Calculated properties

We ran DFT-PBEsol on hexagonal NiSe [P6₃/mmc, No. 194] and found that its lattice constant a is 3.650 angstrom, its unit-cell parameter c is 5.101 angstrom, its mass per unit volume is 7.767 g/cm³ and its mean nearest-neighbor separation is 2.463 angstrom. In experiments on NiSe (P63/mmc), a = 3.661, c = 5.356 Å (hexagonal NiAs type, 293 K, powder X-ray diffraction) and the density is 7.2 g/cm³ (hexagonal, 298 K).
When hafnon (HfSiO₄) is calculated with DFT-PBEsol, the lattice constant a is 6.561 angstrom, the unit-cell parameter c is 5.961 angstrom, the mass per unit volume is 7.003 g/cm³, the mean nearest-neighbor separation is 1.710 angstrom and the Hf–neighbour distance averaged over the 8 closest atoms is 2.176 angstrom. When HfSiO4 (I41/amd) is measured, a = 6.572, c = 5.963 Å (zircon-type tetragonal, earlier structure determination) and the density is 6.97 g/cm³ (hafnon, calculated from X-ray cell, synthetic).
When CaCN2 [R-3m] (at 5 GPa) is calculated with DFT-r2SCAN, the lattice constant a is 3.584 angstrom, the unit-cell parameter c is 14.76 angstrom, the mass per unit volume is 2.430 g/cm³, the mean nearest-neighbor separation is 1.521 angstrom, the distance from nitrogen to the closest atom in its first coordination shell is 1.225 angstrom and the largest N–ligand distance in the first coordination shell is 1.225 angstrom. Experimentally, CaCN2 (R-3m) at ambient pressure has a = 3.701, c = 14.714 Å (diffraction) and a density of 2.29 g/cm³ (given as specific gravity).
When wurtzite ZnS [P6₃mc, No. 186] is calculated with DFT-PBEsol, the lattice constant a is 3.783 angstrom, the unit-cell parameter c is 6.211 angstrom, the mass per unit volume is 4.203 g/cm³, the mean nearest-neighbor separation is 2.320 angstrom, the distance from zinc to the closest atom in its first coordination shell is 2.320 angstrom and the largest Zn–ligand distance in the first coordination shell is 2.324 angstrom. In experiments on it, a = 3.82, c = 6.26 Å (hexagonal) and the density is 4.09 g/cm³ (wurtzite 2H, X-ray density).
We ran DFT-r2SCAN on 3C-SiC and found that its lattice constant a is 4.355 angstrom, its mass per unit volume is 3.224 g/cm³, its mean nearest-neighbor separation is 1.886 angstrom and its C–neighbour distance averaged over the 4 closest atoms is 1.886 angstrom. Measurements on it find a = 4.36 Å (β (cubic)) and a density of 3.217 g/cm³ (β, zincblende, x-ray).
When cristobalite-like BPO₄ is calculated with DFT-PBEsol, the lattice constant a is 4.385 angstrom, the unit-cell parameter c is 6.674 angstrom, the mass per unit volume is 2.738 g/cm³, the mean nearest-neighbor separation is 1.478 angstrom, the distance from phosphorus to the closest atom in its first coordination shell is 1.538 angstrom and the largest P–ligand distance in the first coordination shell is 1.538 angstrom. In the lab, BPO4 (I-4) shows a = 4.341, c = 6.653 Å (H0_7) and a density of 2.807 g/cm³ (tetragonal, X-ray density, hydrothermally grown).
When Y₂C [R3̄m, No. 166] is calculated with DFT-PBEsol, the lattice constant a is 3.562 angstrom, the unit-cell parameter c is 18.27 angstrom, the mass per unit volume is 4.710 g/cm³, the mean nearest-neighbor separation is 2.453 angstrom, the distance from yttrium to the closest atom in its first coordination shell is 2.453 angstrom and the largest Y–ligand distance in the first coordination shell is 2.453 angstrom. In the lab, Y2C (R-3m) shows a = 3.617, c = 17.96 Å (anti-CdCl2 type).
We ran DFT-PBEsol on L12 Pt₃Sn and found that its lattice constant a is 4.006 angstrom, its mass per unit volume is 18.18 g/cm³, its mean nearest-neighbor separation is 2.833 angstrom, its distance from tin to the closest atom in its first coordination shell is 2.833 angstrom and its largest Sn–ligand distance in the first coordination shell is 2.833 angstrom. As measured, it has a = 3.99 Å (cP4).
When cubic Li₂S (at 10 gigapascals) is calculated with DFT-PBEsol, the lattice constant a is 5.342 angstrom, the mass per unit volume is 2.002 g/cm³, the mean nearest-neighbor separation is 2.313 angstrom, the distance from lithium to the closest atom in its first coordination shell is 2.313 angstrom, the largest Li–ligand distance in the first coordination shell is 2.313 angstrom and the volume strain εV is -15.71 %. In experiments on Li2S (Fm-3m) at ambient pressure, the density is 1.64 g/cm³. In experiments on Li2S (cF12, Fm-3m) at ambient pressure, a = 5.72 Å.
When BaMg₂Sb₂ [P3̄m1, No. 164] is calculated with DFT-PBEsol, the lattice constant a is 4.761 angstrom, the unit-cell parameter c is 8.060 angstrom, the mass per unit volume is 4.508 g/cm³ and the mean nearest-neighbor separation is 3.008 angstrom. In experiments on BaMg2Sb2 (P-3m1), a = 4.768, c = 8.129 Å (polycrystal, powder X-ray diffraction) and the density is 4.47 g/cm³ (Al2CaSi2 type, X-ray density).
We ran DFT-PBEsol on alpha-Ti [P6₃/mmc, No. 194] and found that its lattice constant a is 2.901 angstrom, its unit-cell parameter c is 4.590 angstrom, its mass per unit volume is 4.752 g/cm³, its mean nearest-neighbor separation is 2.841 angstrom, its distance from titanium to the closest atom in its first coordination shell is 2.841 angstrom and its largest Ti–ligand distance in the first coordination shell is 2.901 angstrom. When it is measured, a = 2.95, c = 4.681 Å (α (hcp), XRD) and the density is 4.54 g/cm³ (hexagonal).
When Cd₂ZnS₂Se [I4̄m2, No. 119] is calculated with DFT-PBEsol, the lattice constant a is 4.049 angstrom, the unit-cell parameter c is 17.45 angstrom, the mass per unit volume is 5.028 g/cm³ and the mean nearest-neighbor separation is 2.456 angstrom.
We ran DFT-PBEsol on T2-MgAl₂C₂ (-0.8% biaxial strain parallel to (112̄0)) and found that its lattice constant a is 3.357 angstrom, its unit-cell parameter c is 5.726 angstrom, its mass per unit volume is 3.022 g/cm³, its mean nearest-neighbor separation is 2.090 angstrom, its distance from carbon to the closest atom in its first coordination shell is 1.996 angstrom and its largest C–ligand distance in the first coordination shell is 2.187 angstrom. Experimentally, unstrained MgAl2C2 (P-3m1) has a = 3.368 Å.
We ran DFT-PBEsol on bcc Mo (+2% [111] uniaxial strain) and found that its lattice constant a is 3.136 angstrom, its mass per unit volume is 10.34 g/cm³, its mean nearest-neighbor separation is 2.700 angstrom, its distance from molybdenum to the closest atom in its first coordination shell is 2.700 angstrom, its largest Mo–ligand distance in the first coordination shell is 2.764 angstrom and its average lateral strain is -0.670 %. Measurements on unstrained Mo (bcc, Im-3m) find a = 3.147 Å (298 K) and a density of 10.28 g/cm³ (293 K).
We ran DFT-PBEsol on Nb2CAs MAX phase [P63/mmc] and found that its lattice constant a is 3.302 angstrom, its unit-cell parameter c is 11.89 angstrom, its mass per unit volume is 8.070 g/cm³ and its mean nearest-neighbor separation is 2.323 angstrom. Measurements on it find a = 3.31, c = 11.9 Å (MAX phase) and a density of 8.025 g/cm³ (theoretical density from lattice parameters).
We ran DFT-PBEsol on NaCl-type LiH and found that its lattice constant a is 3.973 angstrom, its mass per unit volume is 0.842 g/cm³ and its mean nearest-neighbor separation is 1.986 angstrom. As measured, it has a = 4.1 Å and a density of 0.78 g/cm³ (cubic, 298 K).
We ran DFT-PBEsol on zinc-blende CdS [F-43m] (at 2 GPa) and found that its lattice constant a is 5.760 angstrom, its mass per unit volume is 5.022 g/cm³, its mean nearest-neighbor separation is 2.494 angstrom, its distance from sulfur to the closest atom in its first coordination shell is 2.494 angstrom, its largest S–ligand distance in the first coordination shell is 2.494 angstrom and its volume strain εV is -2.929 %. In experiments on CdS (cubic, F-43m) at ambient pressure, the density is 4.82 g/cm³. In experiments on CdS (β (cubic), F-43m) at ambient pressure, a = 5.818 Å.
When CuAu-ordered GaAlN2 [P-4m2] is calculated with DFT-PBEsol, the lattice constant a is 3.143 angstrom, the unit-cell parameter c is 4.425 angstrom, the mass per unit volume is 4.738 g/cm³ and the mean nearest-neighbor separation is 1.909 angstrom.
We ran DFT-PBEsol on Ti₃Pt [Pm3̄n, No. 223] and found that its lattice constant a is 4.979 angstrom, its mass per unit volume is 9.115 g/cm³ and its mean nearest-neighbor separation is 2.563 angstrom. In experiments on it, a = 5.034 Å (A15).
We ran DFT-PBEsol on zinc-blende GaSb (at 6 gigapascals) and found that its lattice constant a is 5.923 angstrom, its mass per unit volume is 6.120 g/cm³, its mean nearest-neighbor separation is 2.565 angstrom, its distance from gallium to the closest atom in its first coordination shell is 2.565 angstrom, its largest Ga–ligand distance in the first coordination shell is 2.565 angstrom and its volume strain εV is -8.765 %. When GaSb (F-43m) at ambient pressure is measured, the density is 5.6137 g/cm³ (single crystal, 298 K). When GaSb (cubic, F-43m) at ambient pressure is measured, a = 6.1 Å.
We ran DFT-PBEsol on TiSiC2 [R3m] and found that its lattice constant a is 3.168 angstrom, its unit-cell parameter c is 15.98 angstrom, its mass per unit volume is 3.584 g/cm³, its mean nearest-neighbor separation is 1.927 angstrom, its distance from silicon to the closest atom in its first coordination shell is 1.900 angstrom and its largest Si–ligand distance in the first coordination shell is 1.918 angstrom.
When NaCl-type ScSb (at 6 gigapascals) is calculated with DFT-PBEsol, the lattice constant a is 5.666 angstrom, the mass per unit volume is 6.087 g/cm³, the mean nearest-neighbor separation is 2.833 angstrom, the distance from scandium to the closest atom in its first coordination shell is 2.833 angstrom, the largest Sc–ligand distance in the first coordination shell is 2.833 angstrom and the volume strain εV is -6.949 %. Experiment gives ScSb (rock-salt, Fm-3m) at ambient pressure a = 5.86 Å.
We ran PBE+D3(BJ) on 2H-SnS2 [P-3m1] (+1.6% biaxial strain in the (0001) plane) and found that its lattice constant a is 3.727 angstrom, its unit-cell parameter c is 5.714 angstrom, its mass per unit volume is 4.418 g/cm³, its mean nearest-neighbor separation is 2.599 angstrom, its distance from sulfur to the closest atom in its first coordination shell is 2.599 angstrom and its largest S–ligand distance in the first coordination shell is 2.599 angstrom. When unstrained SnS2 (CdI2 type, P-3m1) is measured, a = 3.644 Å (single crystal). When unstrained SnS2 (P-3m1) is measured, the density is 4.5 g/cm³ (288 to 298 K).
We ran DFT-r2SCAN on D022 VAl₃ (at 6 gigapascals) and found that its lattice constant a is 3.693 angstrom, its unit-cell parameter c is 8.124 angstrom, its mass per unit volume is 3.954 g/cm³, its mean nearest-neighbor separation is 2.611 angstrom, its distance from aluminum to the closest atom in its first coordination shell is 2.611 angstrom and its largest Al–ligand distance in the first coordination shell is 2.745 angstrom. When VAl3 (tetragonal, I4/mmm) at ambient pressure is measured, a = 3.78, c = 8.322 Å.
We ran DFT-PBEsol on rock-salt NiH and found that its lattice constant a is 3.670 angstrom, its mass per unit volume is 8.020 g/cm³ and its mean nearest-neighbor separation is 1.835 angstrom. As measured, NiH (Fm-3m) has a = 3.74 Å (NaCl type).
We ran DFT-PBEsol on TiSi2C3 [I-4m2] (-1% biaxial strain in the (001) plane) and found that its lattice constant a is 3.112 angstrom, its unit-cell parameter c is 13.69 angstrom, its mass per unit volume is 3.508 g/cm³, its mean nearest-neighbor separation is 1.907 angstrom, its distance from carbon to the closest atom in its first coordination shell is 1.882 angstrom and its largest C–ligand distance in the first coordination shell is 2.007 angstrom.
When zinc-blende InSb [F4̄3m, No. 216] is calculated with DFT-PBEsol, the lattice constant a is 6.521 angstrom, the mass per unit volume is 5.666 g/cm³, the mean nearest-neighbor separation is 2.824 angstrom and the minimum pair distance r_min around In sites is 2.824 angstrom. Experimentally, it has a = 6.479 Å (zincblende) and a density of 5.775 g/cm³ (cubic, 300 K).
When hexagonal close-packed Mg (+0.5% biaxial strain parallel to (0001)) is calculated with DFT-PBEsol, the lattice constant a is 3.198 angstrom, the unit-cell parameter c is 5.128 angstrom, the mass per unit volume is 1.778 g/cm³, the mean nearest-neighbor separation is 3.159 angstrom, the distance from magnesium to the closest atom in its first coordination shell is 3.159 angstrom and the largest Mg–ligand distance in the first coordination shell is 3.198 angstrom. Measurements on unstrained Mg (HCP, P63/mmc) find a density of 1.74 g/cm³ (298 K). Measurements on unstrained Mg (cph, P63/mmc) find a = 3.21, c = 5.21 Å.
We ran DFT-PBEsol on cubic Na₂S and found that its lattice constant a is 6.492 angstrom, its mass per unit volume is 1.894 g/cm³, its mean nearest-neighbor separation is 2.811 angstrom, its distance from sulfur to the closest atom in its first coordination shell is 2.811 angstrom and its largest S–ligand distance in the first coordination shell is 2.811 angstrom. Experiment gives Na2S (Fm-3m) a = 6.526 Å (antifluorite) and a density of 1.86 g/cm³ (fluorite, pycnometric).
We ran DFT-PBEsol on merenskyite (PdTe₂) (at 1 gigapascals) and found that its lattice constant a is 4.027 angstrom, its unit-cell parameter c is 5.035 angstrom, its mass per unit volume is 8.492 g/cm³, its mean nearest-neighbor separation is 2.691 angstrom, its distance from palladium to the closest atom in its first coordination shell is 2.691 angstrom and its largest Pd–ligand distance in the first coordination shell is 2.691 angstrom. Experimentally, PdTe2 (Cd(OH)2 (C6) type, P-3m1) at ambient pressure has a density of 8.3 g/cm³ (single crystal, X-ray density). Experimentally, PdTe2 (CdI2 type, P-3m1) at ambient pressure has a = 4.04 Å.
We ran DFT-r2SCAN on rock-salt PbSe (at 4 gigapascals) and found that its lattice constant a is 6.042 angstrom, its mass per unit volume is 8.616 g/cm³, its mean nearest-neighbor separation is 3.021 angstrom, its distance from lead to the closest atom in its first coordination shell is 3.021 angstrom, its largest Pb–ligand distance in the first coordination shell is 3.021 angstrom and its volume strain εV is -6.477 %. As measured, PbSe (Fm-3m) at ambient pressure has a density of 8.15 g/cm³ (300 K). As measured, PbSe (halite, Fm-3m) at ambient pressure has a = 6.124 Å (298 K).
When bcc Nb is calculated with DFT-PBEsol, the lattice constant a is 3.267 angstrom, the mass per unit volume is 8.846 g/cm³ and the mean nearest-neighbor separation is 2.830 angstrom. Measurements on it find a = 3.307 Å (bcc, 298 K) and a density of 8.57 g/cm³ (cubic, 298 K).